Calculated properties

compound; symmetry; measured; theory; electronic permittivity by r2SCAN
trigonal ThH2P2O6; P-3m1; -; DFT-r2SCAN; 2.83
tetragonal beryllium silicate (Be2SiO4); I-42d; -; DFT-r2SCAN; 2.93
YAlO3; R-3c; YAlO3 (orthorhombic distorted perovskite (Pbnm), Pnma): electronic permittivity 3.677 (single crystal, along a, 300 K, spectroscopic ellipsometry); DFT-r2SCAN; 3.95
orthorhombic Cd2HgF6; Immm; -; DFT-r2SCAN; 2.87